Calculated properties

TeSeO<sub>6</sub> in R-3 / r2SCAN meta-GGA (remark: without LO-TO splitting) / highest-frequency Γ mode without LO–TO splitting: 794 cm^-1
FrInTe2 in P63/mmc / DFT (PBEsol) (remark: without LO-TO splitting) / highest-frequency Γ mode without LO–TO splitting: 157 cm^-1
MnCoNiIn in F-43m / DFT (PBEsol) (remark: without LO-TO splitting) / highest-frequency Γ mode without LO–TO splitting: 244 cm^-1
Ru<sub>4</sub>Ni<sub>2</sub>AlIn<sub>5</sub> in I4/mmm / DFT (PBEsol) (remark: without LO-TO splitting) / highest-frequency Γ mode without LO–TO splitting: 261 cm^-1
LuScO<sub>2</sub> in R-3m / DFT (PBEsol) (remark: without LO-TO splitting) / highest-frequency Γ mode without LO–TO splitting: 647 cm^-1
In<sub>2</sub>Bi<sub>2</sub>Te<sub>5</sub> in P-3m1 / rVV10 (remark: without LO-TO splitting) / highest-frequency Γ mode without LO–TO splitting: 124 cm^-1
CuNiGe3O8 in Cm, -2.25% biaxial strain in the (100) plane, other dimensions held / HSE06 hybrid DFT (remark: without LO-TO splitting) / highest-frequency Γ mode without LO–TO splitting: 797 cm^-1
NaCuC2 in P4/mmm / rev-vdW-DF2 (remark: without LO-TO splitting) / highest-frequency Γ mode without LO–TO splitting: 1961 cm^-1
K<sub>2</sub>BiIO<sub>6</sub> in Fm-3m / MACE-MPA-0 (machine-learned potential) (remark: without LO-TO splitting) / highest-frequency Γ mode without LO–TO splitting: 641 cm^-1
RuCuAl4 in P3m1 / PET-OMAD-S (machine-learned potential) (remark: without LO-TO splitting) / highest-frequency Γ mode without LO–TO splitting: 335 cm^-1
CdSc2S4 in P-42m / N12 (remark: without LO-TO splitting) / highest-frequency Γ mode without LO–TO splitting: 348 cm^-1
Hf2WAl3 in R-3m / SG4 (remark: without LO-TO splitting) / highest-frequency Γ mode without LO–TO splitting: 494 cm^-1
Mg3SSe2 in Immm, at 2.5 GPa / r2SCAN meta-GGA (remark: without LO-TO splitting) / highest-frequency Γ mode without LO–TO splitting: 277 cm^-1
Mg<sub>2</sub>TaCu in I4/mmm / HSE06 hybrid DFT (remark: without LO-TO splitting) / highest-frequency Γ mode without LO–TO splitting: 301 cm^-1
InAl<sub>3</sub>AsP<sub>3</sub> in R3m / r2SCAN meta-GGA (remark: without LO-TO splitting) / highest-frequency Γ mode without LO–TO splitting: 460 cm^-1
tetragonal PbTiO3 in P4mm, +1% uniaxial strain along [100] / DFT (PBEsol) (remark: without LO-TO splitting) / highest-frequency Γ mode without LO–TO splitting: 659 cm^-1; vs lab value: unstrained PbTiO3 (tetragonal perovskite, P4mm): highest zone-centre phonon = 626.8 cm⁻¹ (ceramic, 300 K, unpolarised Raman)
SrNiAuCd in R3m, +1.5% biaxial strain in the (11-20) plane / SevenNet-l3i5 (machine-learned potential) (remark: without LO-TO splitting) / highest-frequency Γ mode without LO–TO splitting: 171 cm^-1
K<sub>2</sub>Cd<sub>2</sub>OSe<sub>2</sub> in C2/m, +3% biaxial (010) strain at constant perpendicular cell length / SevenNet-0 (machine-learned potential) (remark: without LO-TO splitting) / highest-frequency Γ mode without LO–TO splitting: 453 cm^-1
AgAlS2 in P3m1, +1% biaxial strain in the (10-10) plane, other dimensions held / DFT (PBEsol) (remark: without LO-TO splitting) / highest-frequency Γ mode without LO–TO splitting: 436 cm^-1
Tl<sub>2</sub>SCl<sub>6</sub> in Immm, at the lattice parameters of K<sub>2</sub>SCl<sub>6</sub> / r2SCAN meta-GGA (remark: without LO-TO splitting) / highest-frequency Γ mode without LO–TO splitting: 333 cm^-1
MgGaInSe<sub>2</sub>Te<sub>2</sub> in C2 / r2SCAN meta-GGA (remark: without LO-TO splitting) / highest-frequency Γ mode without LO–TO splitting: 258 cm^-1
NbNi<sub>6</sub>Ga in P4/mmm / DFT (PBEsol) (remark: without LO-TO splitting) / highest-frequency Γ mode without LO–TO splitting: 281 cm^-1
HfPtPd<sub>2</sub> in P4/mmm / vdW-DF2 (remark: without LO-TO splitting) / highest-frequency Γ mode without LO–TO splitting: 173 cm^-1
In<sub>2</sub>AlP<sub>2</sub>As in I-4m2 / DFT (PBEsol) (remark: without LO-TO splitting) / highest-frequency Γ mode without LO–TO splitting: 394 cm^-1
Ge<sub>2</sub>Sn<sub>2</sub>S<sub>3</sub>Se in R3m, +3.38% shear, axes [1-100] and [0001] / r2SCAN meta-GGA (remark: doubtful: it relaxed to a cell whose proportions differ from the given one's by over 8%; without LO-TO splitting) / highest-frequency Γ mode without LO–TO splitting: 266 cm^-1
YAl2CNO in R-3m, on the lattice of ScAl2CNO / MACE-MPA-0 (machine-learned potential) (remark: without LO-TO splitting) / highest-frequency Γ mode without LO–TO splitting: 795 cm^-1
CdMg<sub>4</sub>SeTe<sub>4</sub> in I4/mmm, at 4 GPa / r2SCAN meta-GGA (remark: without LO-TO splitting) / highest-frequency Γ mode without LO–TO splitting: 236 cm^-1
Rb<sub>3</sub>Al<sub>2</sub>GaBi<sub>3</sub>H<sub>3</sub> in R3, +3% [1-100] uniaxial strain, lateral dimensions fixed / r2SCAN meta-GGA (remark: without LO-TO splitting) / highest-frequency Γ mode without LO–TO splitting: 1605 cm^-1
Rb<sub>3</sub>MoO<sub>3</sub>F<sub>3</sub> in R3 / r2SCAN meta-GGA (remark: without LO-TO splitting) / highest-frequency Γ mode without LO–TO splitting: 904 cm^-1
L12 ZrRh<sub>3</sub> / HSE06 hybrid DFT (remark: without LO-TO splitting) / highest-frequency Γ mode without LO–TO splitting: 220 cm^-1
TiRhNiAl in F-43m / MACE-MPA-0 (machine-learned potential) (remark: without LO-TO splitting) / highest-frequency Γ mode without LO–TO splitting: 280 cm^-1
Cu<sub>2</sub>CdSiS<sub>2</sub>Se<sub>2</sub> in Fmm2, at 0.5 GPa / SevenNet-l3i5 (machine-learned potential) (remark: without LO-TO splitting) / highest-frequency Γ mode without LO–TO splitting: 446 cm^-1